First-principles data

Within mBEEF, 2H-ScCuO2 is found to have a volume per atom of 13.1 Å³/atom. Experiment gives it a volume of 12.74 Å³/atom (290 K, diffraction).
AlW2C2 (Immm) was studied in RPA@r²SCAN, where its formation enthalpy equals 0.13 eV atom⁻¹.